When stannite Cu2CdSnSe4 (I-42m) is calculated with CHGNet 0.3.0 (machine-learned potential), the mean atomic volume is 25 Å³ per atom. Experimentally, Cu2CdSnSe4 (I-42m) has a volume of 24.26 Å³/atom (diffraction).
When α-Sn (Fd-3m) is calculated with PBE, the mean atomic volume is 37 Å³ per atom. As measured, it has a volume of 34.19 Å³/atom (diffraction).
When WLiCsO4 (I-4) is calculated with LDA, the mean atomic volume is 19 Å³ per atom.
When NbGdO4 (I41/amd) is calculated with MACE-MPA-0 (machine-learned potential), the mean atomic volume is 16 Å³ per atom.
When ordered Mg0.25Zn0.75O (P3m1) is calculated with MACE-MPA-0 (machine-learned potential), the mean atomic volume is 12 Å³ per atom.
We ran LAK on ZrSi (Cmmm) and found that its mean atomic volume is 19 Å³ per atom. Measurements on ZrSi (Cmcm) find a volume of 17.49 Å³/atom (diffraction).
When TiCaK2O4 (Pmm2) is calculated with PBEsol, the mean atomic volume is 14 Å³ per atom.
We ran PBE on Ge2SiN4 (I-42d) (+1.5% uniaxial strain along [100]) and found that its mean atomic volume is 11 Å³ per atom.
We ran PET-OMat-S (machine-learned potential) on TiTaN2 (Imm2) and found that its mean atomic volume is 10 Å³ per atom.
When TaKS3 (R3m) (at 6 GPa) is calculated with PET-OMAD-S (machine-learned potential) (remark: doubtful), the mean atomic volume is 21 Å³ per atom.
We ran PBEsol on RhMnLiO4 (Imma) (-1% uniaxial strain along [100]) and found that its mean atomic volume is 10 Å³ per atom.
When MgNbO3 (Pm-3m) is calculated with MACE-MPA-0 (machine-learned potential), the mean atomic volume is 13 Å³ per atom.
When BC2As (Pmm2) is calculated with PET-MAD-S 1.6 (machine-learned potential), the mean atomic volume is 9 Å³ per atom.
We ran revPBE on SnSe (P63/mmc) and found that its mean atomic volume is 29 Å³ per atom. As measured, SnSe (Fm-3m) has a volume of 27.27 Å³/atom (diffraction).
When Sr2ZrTiO6 (P4/mmm) is calculated with AM05, the mean atomic volume is 13 Å³ per atom.
When SrTiO3 (P4mm) is calculated with PBEsol, the mean atomic volume is 12 Å³ per atom. In the lab, SrTiO3 (Pm-3m) shows a volume of 11.91 Å³/atom (diffraction).
We ran r2SCAN on AlB3N4 (P-4m2) and found that its mean atomic volume is 7 Å³ per atom.
We ran LDA on ordered Ge0.75Si0.25 (P3m1) and found that its mean atomic volume is 21 Å³ per atom.
We ran MACE-MPA-0 (machine-learned potential) on GaCuO2 (R3m) (-3% biaxial strain in the (0001) plane) and found that its mean atomic volume is 12 Å³ per atom. As measured, unstrained GaCuO2 (R-3m) has a volume of 11.32 Å³/atom (diffraction).
We ran r2SCAN on PbSiGe2 (P-4m2) and found that its mean atomic volume is 26 Å³ per atom.
We ran EAM (force field) on Ni3PtCo3Fe (Pmm2) (+2.4% uniaxial strain along [010]) and found that its mean atomic volume is 11 Å³ per atom.
We ran PBEsol on ZrCo2Si2 (I4/mmm) (-3% biaxial strain in the (001) plane) and found that its mean atomic volume is 13 Å³ per atom.
When NiNaKF4 (Fmm2) (-2% biaxial strain in the (110) plane) is calculated with r2SCAN, the mean atomic volume is 13 Å³ per atom.
We ran PET-OMAD-S (machine-learned potential) on AgAl (R-3m) and found that its mean atomic volume is 16 Å³ per atom.